DFT results

orthorhombic Zr₃NiIr₂Zn₂Ga (#38) / r2SCAN / Zn 3d orbital occupancy per atom: 9.9 / occupied Zn 3d band centre relative to EF: -7.15 eV / Ga 4s orbital occupancy per atom: 1.2 / occupied Ga 4s band centre relative to EF: -6.92 eV / Ga 4p orbital occupancy per atom: 2.5 / occupied Ga 4p band centre relative to EF: -3.17 eV
monoclinic BeFeGe₂O₆ (#15) / r2SCAN+U / E above hull: 50 meV/atom / mass density: 4.52 g cm⁻³
Rb2Mn3Se4 (Ibam) / r2SCAN+rVV10 / 11 component of the elastic stiffness tensor in Voigt notation: 50.1 GPa / 12 component of the elastic stiffness tensor in Voigt notation: 19.8 GPa / 13 component of the elastic stiffness tensor in Voigt notation: 15.1 GPa / 22 component of the elastic stiffness tensor in Voigt notation: 50.6 GPa / 23 component of the elastic stiffness tensor in Voigt notation: 18.8 GPa / 33 component of the elastic stiffness tensor in Voigt notation: 45.0 GPa
orthorhombic MoAlB₄ (#71) / r2SCAN / maximum ρλ over the transport axes: 14.9 ×10⁻¹⁶ Ω m²
LuMn2 (Cmcm) / r2SCAN / log-log slope of magnetic moment versus volume: 0.87 / modulus of hydrostatic compression: 58.5 GPa
tetragonal Ba₂In₇Si (#115) / r2SCAN / Si 3p orbital occupancy per atom: 2.8 / occupied Si 3p band centre relative to EF: -2.72 eV
rhombohedral Sc₄AgInGa₂ (#166) / r2SCAN / Sc 3d orbital occupancy per atom: 1.9 / occupied Sc 3d band centre relative to EF: -1.82 eV / Ag 4d orbital occupancy per atom: 9.7 / occupied Ag 4d band centre relative to EF: -5.38 eV / In 5s orbital occupancy per atom: 1.2 / occupied In 5s band centre relative to EF: -6.19 eV
orthorhombic RhPd₂Al₂ (#65) / r2SCAN / electric field gradient (EFG) Vzz at aluminum nuclei: 0.05 ×10²¹ V/m² / asymmetry parameter η of the Al EFG tensor: 0.84 / Al NQCC (absolute value): 0.181 MHz / highest-frequency Al NQR line: 0.049 MHz
orthorhombic La₃PdAg₂ (#65) / r2SCAN / mean interband ε″ (800–2500 nm): 27
hexagonal YScIr (#189) / r2SCAN / mean interband ε″ (800–2500 nm): 22
rhombohedral PtBr₃ (#148) / r2SCAN+rVV10 / incompressibility: 24 GPa
Zr2FeRh (Fm-3m) / r2SCAN / formation energy: -0.4 eV/atom
monoclinic MnCl₂·2H₂O (#12) / r2SCAN+U+rVV10 / mass density: 2.36 g cm⁻³ [experiment: density = 2.272 g/cm³ (pycnometry)]
orthorhombic Ti₃V₂B₆ (#65) / r2SCAN / Ti 3d orbital occupancy per atom: 2.9 / occupied Ti 3d band centre relative to EF: -2.30 eV / V 3d orbital occupancy per atom: 3.9 / occupied V 3d band centre relative to EF: -1.92 eV / B 2p orbital occupancy per atom: 2.6 / occupied B 2p band centre relative to EF: -4.13 eV
orthorhombic Pb₂In₂Si₂O₉ (#33) / r2SCAN / conduction-band effective mass: 0.88 m₀
trigonal MgTi₃S₆ (#164) / r2SCAN+rVV10 / electric field gradient (EFG) Vzz at magnesium nuclei: -0.54 ×10²¹ V/m² / asymmetry parameter η of the Mg EFG tensor: 0.00 / Mg NQCC (absolute value): 2.61 MHz / highest-frequency Mg NQR line: 0.784 MHz
rhombohedral SrCa₂Mg₂Ga₂ (#166) / r2SCAN / dNN(Mg–Ga): 2.82 Å / dNN(Ca–Ga): 3.13 Å / dNN(Sr–Mg): 3.58 Å
rhombohedral Al₆C₃N₂ (#166) / r2SCAN / interband contribution to ε2 at 0.5 eV: 0.02 / interband contribution to ε2 at 0.75 eV: 0.19 / interband contribution to ε2 at 1 eV: 0.19 / interband contribution to ε2 at 1.25 eV: 0.14 / interband contribution to ε2 at 1.5 eV: 0.19 / interband contribution to ε2 at 2 eV: 0.22
trigonal InTiTe₂ (#164) / r2SCAN+rVV10 / magnitude of the Ti spin magnetic moment with spin-orbit coupling: 0.75 Bohr magnetons / total spin mag. moment incl. SO coupling: 0.80 μB per formula unit
Mg3PdPt2 (Cmmm) / r2SCAN / electric field gradient (EFG) Vzz at palladium nuclei: 7.23 ×10²¹ V/m² / asymmetry parameter η of the Pd EFG tensor: 0.01 / Pd NQCC (absolute value): 115 MHz / highest-frequency Pd NQR line: 34.6 MHz
tetragonal BaScP (#129) / r2SCAN+rVV10 / magnetic moment per atom: 0.0 μB/atom
thiourea (CH₄N₂S) (#62) / r2SCAN+rVV10 / V/N: 10 Å^3/atom [experiment: volume = 11.27 Å³/atom (diffraction)]
orthorhombic MgMnSb (#62) / r2SCAN / electric field gradient (EFG) Vzz at magnesium nuclei: -1.19 ×10²¹ V/m² / asymmetry parameter η of the Mg EFG tensor: 0.46 / Mg NQCC (absolute value): 5.73 MHz / highest-frequency Mg NQR line: 1.65 MHz / electric field gradient (EFG) Vzz at manganese nuclei: 1.92 ×10²¹ V/m² / asymmetry parameter η of the Mn EFG tensor: 0.46
tetragonal MgNb₂Pd₉ (#123) / r2SCAN / Nb NQCC (absolute value): 8.65 MHz / highest-frequency Nb NQR line: 1.44 MHz